Calculated properties

Compound	Symmetry	Case	Functional	Remark	Result	experimental value
Ir1 Li1 Sn1 Zr1	F-43m, #216	-	DFT-HSE06	-	calculated electronic band gap 2.22 eV	-
Ag2 Ba1 S3 Se1 Si1	Cm, #8	-	DFT-PBEsol	doubtful	mean electronic dielectric constant ε∞ 7.037; zero-frequency electronic refractive index (directional average) 2.653	-
In1 Ni2 Si2	I4/mmm, #139	constrained to the MgNi2Si2 lattice	WC	-	density of states within about 0.2 eV of the Fermi energy 0.533 states/eV per atom	-
C2 In1 Sb1 V4	P-6m2, #187	-	DFT-PBEsol	-	atomic volume 13.1 Å³ per atom	-
Rh1 V8	I4/mmm, #139	under uniaxial strain of +2.4% in the [001] direction	DFT-HSE06	-	density of states within about 0.2 eV of the Fermi energy 0.760 states/eV per atom; total energy per atom referenced to zero strain 5.752 meV per atom; uniaxial stress σ (positive in tension) 6.233 GPa	-
H6 Ir1 Y1	R-3m, #166	-	DFT-HSE06	without LO-TO splitting	highest phonon wavenumber at q = 0 (without LO–TO splitting) 2229 cm^-1	-
O6 P2 Pd1	Pmna, #53	+3% strain along [100], no Poisson relaxation	MACE-MPA-0 (machine-learned potential)	-	lowest zone-center optical phonon frequency (negative if imaginary) 54.21 cm^-1	-
MgRh2PdB	P4/mmm	-	DFT (LDA)	-	density of states within about 0.2 eV of the Fermi energy 0.873 states/eV per atom	-
Nb4 Pd1	Fmmm, #69	-	vdW-DF3-opt2	-	density of states within about 0.4 eV of the Fermi energy 1.019 states/eV per atom	-
β-CuCNS	P6_3mc, #186	+5.4% [0001]/[1-100] shear strain	DFT-r2SCAN	-	calculated direct gap Eg,dir 2.673 eV	CuCNS (rhombohedral beta-CuCNS, R3m): smallest direct gap = 3.84 eV (film, UV-vis absorption)
Cd2 Mg5 S7	R3m, #160	-	DFT-PBEsol	-	orientationally averaged effective hole mass (harmonic average) 0.621 mₑ; polycrystalline shear modulus in the Voigt-Reuss-Hill approximation 17.87 GPa; Hill-averaged Young's modulus 48.66 GPa; elastic stiffness c11 88.97 GPa; elastic stiffness c12 46.64 GPa	-
O4 Si1 Zr1	P6_3mc, #186	-	GAM	-	ΔHf -2.75 eV/atom	O4 Si1 Zr1 (zircon, I41/amd): formation enthalpy = -2023.8 kJ/mol (298 K)
Ag3 Bi6 Ni2 Pt1	R-3, #148	under biaxial strain of -1% in the (0001) plane	r2SCAN+SOC	-	atomic volume 23.1 Å³ per atom	-
Pt3Cd	Pm-3m	-	DFT-PBEsol	doubtful	density of states within about 0.2 eV of the Fermi energy 0.975 states/eV per atom; average Fermi velocity 3.999 10⁵ m/s	-
C1 Hf2	P-31m, #162	constrained to the Ta2C lattice	DFT-PBEsol	without LO-TO splitting	highest phonon wavenumber at q = 0 (without LO–TO splitting) 702 cm^-1	-
C1 La2 Ni1 Zn1	P4/mmm, #123	-	HSEsol+SOC	-	calculated electronic band gap 0.00 eV	-